DFT results

With PBE0@PBE, we obtain for a sheet of Bi2Te2Se (+0.8% biaxial strain in its plane) a calculated electronic band gap of 1.88 eV.
Calculations on Sn2NbHfS8 (Cm, No. 8) (biaxial ε∥ = -1%, (100) plane) with PBE+D3(BJ) yield an average DOS within approximately ±0.4 eV of the Fermi level of 0.213 states/eV per atom, a strain energy of 2.020 meV per atom and an average in-plane stress (tensile positive) of -1.415 GPa.
With DFT (PBEsol), we obtain for TiMoCSn (Pmm2) (at 6 GPa) a cell parameter a of 2.950 Å, a lattice parameter b of 2.980 Å, a lattice parameter c of 7.456 Å, a density of 6.955 g/cm3, an average nearest-neighbour interatomic distance of 2.187 Å and a smallest first-neighbour distance of molybdenum of 1.956 Å.
Calculations on GaPt2 (P-62m, No. 189) with rSCAN yield an enthalpy of formation of -0.50 eV per atom.
Calculations on GaAlCu2O4 (Imm2, No. 44) (biaxial ε∥ = +0.5%, (001) plane) with PET-OMat-S (machine-learned potential) yield a strain energy of 0.698 meV per atom and an average in-plane stress (tensile positive) of 1.995 GPa.
Calculations on GeSiN2O (Cc, No. 9) (biaxial ε∥ = -3%, (001) plane) with DFT (PBE) (remark: doubtful) yield a strain energy of 18.27 meV per atom.
Calculations on WO2 (Fm-3m, No. 225) with rev-vdW-DF2 yield a V/N of 9.8 Å³/atom. When WO2 (P21/c) is measured, the volume is 11.09 Å³/atom (diffraction).
Calculations on Ru2SrBaO6 (Imm2, No. 44) with DFT-LDA yield an average DOS within approximately ±0.2 eV of the Fermi level of 0.691 states/eV per atom, a spin polarization near the Fermi level of -3.93 % and a largest local spin magnetic moment μ_spin of 0.974 μ_B.
Calculations on quartz (SiO2) (P3221, No. 154) (biaxial ε∥ = +1%, (0001) plane) with non-SCC DFTB (tight binding) (remark: without LO-TO splitting) yield a highest-frequency Γ mode without LO–TO splitting of 1183 cm-1. As measured, unstrained SiO2 (P3221) has a highest zone-centre phonon of 1157 cm⁻¹ (1.5 K, infrared reflectivity fit).
Calculations on GaSc4N5 (C2/m, No. 12) (biaxial ε∥ = +2%, (100) plane) with DFT (PBE) yield a V/N of 11.5 Å³/atom.
With DFT (PBE), we obtain for GeZn3O4 (P3m1, No. 156) an average electron effective mass of 0.24 m0.
Calculations on ZnBa3P2Se (P4/mmm, No. 123) (at the lattice parameters of Ba3ZnP2S) with DFT (PBE) yield an average nearest-neighbour interatomic distance of 2.777 Å and an average distance from the Se site to its 6 nearest neighbors of 3.254 Å.
With r2SCAN meta-GGA, we obtain for V2NbTaO10 (Pm, No. 6) (biaxial ε∥ = +2.4%, (100) plane) a cell parameter a of 3.883 Å, a lattice parameter b of 3.802 Å, a lattice parameter c of 12.64 Å, a density of 4.766 g/cm3, an average nearest-neighbour interatomic distance of 1.788 Å and a first-shell V bond distance (max.) of 2.157 Å.
Calculations on Sr2TiRuO6 (P4/mmm) (+2.4% biaxial strain in the (100) plane) with DFT (PBEsol) yield an average DOS within approximately ±0.2 eV of the Fermi level of 0.332 states/eV per atom, a spin polarization near the Fermi level of 13.25 % and a largest local spin magnetic moment μ_spin of 0.359 μ_B.
With DFT-LDA, we obtain for InB5N4P2 (P3m1, No. 156) an average DOS within approximately ±0.4 eV of the Fermi level of 0.260 states/eV per atom.
Calculations on MgSnSe2 (R-3m, No. 166) with PET-OMat-S (machine-learned potential) yield an enthalpy of formation of -0.79 eV per atom.
Calculations on B2NAs (P3m1, No. 156) (at 2 gigapascals) with rev-vdW-DF2 yield a cell parameter a of 2.736 Å, a lattice parameter c of 19.54 Å, a density of 4.345 g/cm3 and an average nearest-neighbour interatomic distance of 1.775 Å.
Calculations on CSiO4 (P21) with DFT (PBEsol) yield a V/N of 9.9 Å³/atom.
With PBE+D3(BJ), we obtain for Ga2B2N3P (Pmm2, No. 25) an average DOS within approximately ±0.2 eV of the Fermi level of 0.184 states/eV per atom.
Calculations on Sn2Li7 (Cmmm, No. 65) (uniaxial strain ε = +1% along [010]) with LDA+SOC yield an average DOS within approximately ±0.4 eV of the Fermi level of 0.166 states/eV per atom.
Calculations on SiGe (Pm) (-1.6% uniaxial strain along [010]) with HSE06@PBE yield a calculated smallest valence-to-conduction band gap at the same k-point of 0.864 eV.
With SevenNet-0 (machine-learned potential), we obtain for TiHfSr2O6 (Fm-3m, No. 225) a V/N of 13.2 Å³/atom.
With DFT (PBEsol), we obtain for Cu7InO4 (C2/m, No. 12) (biaxial ε∥ = -2%, (100) plane) a cell parameter a of 6.539 Å, a lattice parameter b of 5.801 Å, a lattice parameter c of 8.939 Å, a density of 6.227 g/cm3, an average nearest-neighbour interatomic distance of 1.879 Å and a smallest first-neighbour distance of oxygen of 1.820 Å.
Calculations on a freestanding sheet of V3S2Se4 (at the lattice parameters of Sn3S2Se4) with DFT (PBEsol) (remark: doubtful) yield a work function of 5.42 eV.